{"formula": "MnZn4", "sg": "No. 229", "case": "+2% [001] uniaxial strain, lateral dimensions fixed", "xc": "GGA-PBE", "remark": "not the ground state; doubtful", "electronic density of states near the Fermi level (within about 0.4 eV) [states/eV per atom]": 0.719}
{"formula": "cubic LaAlO3", "sg": "No. 221", "xc": "LDA", "computed min. direct gap [eV]": 3.525, "measured": "LaAlO3 (R-3c): band gap 5.6 eV (single crystal, optical measurement)"}
{"formula": "LaZn2", "sg": "No. 191", "xc": "r²SCAN", "E_f [eV/atom]": -0.37, "measured": "LaZn2 (Imma): formation enthalpy -101.1 kJ/mol (powder, 298 K, solution calorimetry in liquid tin)"}
{"formula": "Zn3ScGaO6", "sg": "No. 160", "xc": "SevenNet-l3i5+D3(BJ) (machine-learned potential)", "E_f [eV/atom]": -1.94}
{"formula": "ordered Hf0.25Zr0.25Ti0.5O2", "sg": "No. 82", "case": "under biaxial strain of +2.4% in the (001) plane", "xc": "GW (G0W0 from PBEsol)", "computed min. direct gap [eV]": 4.845}
{"formula": "cubic perovskite YAlO3", "sg": "Pm-3m", "xc": "GGA-PBE", "electron band mass [mₑ]": 0.47}
{"formula": "HgS", "sg": "P63/mmc", "xc": "PET-OMat-S (machine-learned potential)", "remark": "doubtful: it includes the strain energy of another functional's geometry", "ΔE relative to P3221 [meV/atom]": 248.6}
{"formula": "W3MoSe8", "sg": "Imm2", "case": "+2% biaxial strain in the (010) plane", "xc": "PBE+D3(BJ)", "distance from W to its farthest first-shell neighbor [Å]": 2.549, "strain perpendicular to the (010) plane [%]": -0.756}
{"formula": "ordered Mg0.75Cd0.25Ge0.5Si0.5N2", "sg": "No. 1", "xc": "GGA-PBEsol", "harmonic average of the effective mass of holes over crystal directions [mₑ]": 1.161}
{"formula": "Ga2AlAs3", "sg": "No. 156", "case": "under biaxial strain of +2.4% in the (0001) plane", "xc": "GGA-PBEsol", "strain perpendicular to the (0001) plane [%]": -1.181}
{"formula": "TaSbO5", "sg": "No. 10", "xc": "MS2", "computed bandgap energy [eV]": 1.26}
{"formula": "SnP3", "sg": "No. 166", "xc": "r²SCAN", "computed bandgap energy [eV]": 0.00}
{"formula": "ordered Na0.5Li0.5NbO3", "sg": "No. 146", "xc": "GGA-PBEsol", "low-frequency dielectric constant": 40.3}
{"formula": "ZnGeN2", "sg": "No. 160", "case": "under biaxial strain of +0.8% in the (0001) plane", "xc": "GGA-PBEsol", "strain perpendicular to the (0001) plane [%]": -0.418}
{"formula": "Ba2PdO3", "sg": "No. 71", "case": "under biaxial strain of +1.5% in the (001) plane", "xc": "LDA", "volume [Å³/atom]": 17.0, "measured": "unstrained Ba2PdO3 (Immm): volume 17.39 Å³/atom (diffraction)"}
{"formula": "H12CuSnN2O6", "sg": "No. 2", "case": "under biaxial strain of +1.5% in the (100) plane", "xc": "MS2", "magnetization M [μB/atom]": 0.05}
{"formula": "FeNiB2", "sg": "No. 31", "case": "under biaxial strain of -1% in the (001) plane", "xc": "SevenNet-0 (machine-learned potential)", "volume [Å³/atom]": 8.0}
{"formula": "ordered Ge0.1875Si0.8125", "sg": "No. 6", "case": "under biaxial strain of +0.75% in the (001) plane", "xc": "PET-OMat-S (machine-learned potential)", "volume [Å³/atom]": 21.2}
{"formula": "HfO2", "sg": "P42/nmc", "case": "+1% biaxial strain in the (001) plane", "xc": "PET-OMAD-S (machine-learned potential)", "volume [Å³/atom]": 11.0, "measured": "unstrained HfO2 (P21/c): volume 11.53 Å³/atom (diffraction)"}
{"formula": "Mg4LaFe", "sg": "No. 189", "xc": "GGA-PBE", "E_f [eV/atom]": 0.06}
{"formula": "CuZn2ScSe4", "sg": "No. 121", "case": "under biaxial strain of -1% in the (001) plane", "xc": "GGA-PBE", "unit-cell edge length a [Å]": 5.664, "cell length c [Å]": 11.94, "D_calc [g/cm^3]": 4.812, "average nearest-neighbour interatomic distance [Å]": 2.473, "minimum distance from Zn to its nearest neighbors [Å]": 2.482, "distance from Zn to its farthest first-shell neighbor [Å]": 2.482}
{"formula": "chalcopyrite AgAlTe2", "case": "+2.25% (001) biaxial strain, out-of-plane dimension fixed", "xc": "PBE+D3(BJ)", "electron band mass [mₑ]": 0.11}
{"formula": "Ge2NI", "case": "2D slab", "xc": "HSE06@PBE", "electron affinity (EA) [eV]": 4.09}
{"formula": "Na4CuPdF8", "sg": "P-1", "case": "+0.8% biaxial strain in the (100) plane", "xc": "HSE06", "magnetization M [μB/atom]": 0.07}
{"formula": "Sc5InN6", "sg": "No. 12", "case": "+3% (001) biaxial strain, out-of-plane dimension fixed", "xc": "GGA-PBEsol", "harmonic average of the effective mass of holes over crystal directions [mₑ]": 0.517, "mean biaxial stress (tension positive) [GPa]": 12.54}
{"formula": "Pb3SiGe4", "sg": "P3m1", "xc": "PET-OMat-S (machine-learned potential)", "volume [Å³/atom]": 30.4}
{"formula": "spinel Sn3N4", "sg": "No. 227", "case": "under 12 GPa", "xc": "GLLB-SC", "electron band mass [mₑ]": 0.16}
{"formula": "SrCr2As2", "sg": "No. 139", "case": "uniaxial strain ε = +1.2% along [001]", "xc": "BLYP", "magnetization M [μB/atom]": 0.00}
{"formula": "ordered Sn0.5Ge1.5SiN4", "sg": "No. 44", "case": "under biaxial strain of +2% in the (001) plane", "xc": "GGA-PBE", "computed bandgap energy [eV]": 1.91}
{"formula": "In3Cu5O4", "sg": "No. 5", "case": "+2% (001) biaxial strain, out-of-plane dimension fixed", "xc": "r²SCAN", "E_strained − E_unstrained [meV/atom]": 2.189, "mean biaxial stress (tension positive) [GPa]": 1.358}
{"formula": "ordered ZnTe0.75Se0.25", "sg": "No. 215", "xc": "LDA", "E_f [eV/atom]": -0.47}
{"formula": "ordered K0.5Na0.5BiHf2O6", "sg": "No. 25", "case": "+1% (100) biaxial strain, out-of-plane dimension fixed", "xc": "GGA-PBEsol", "average nearest-neighbour interatomic distance [Å]": 2.111, "minimum distance from O to its nearest neighbors [Å]": 2.017, "distance from O to its farthest first-shell neighbor [Å]": 2.175}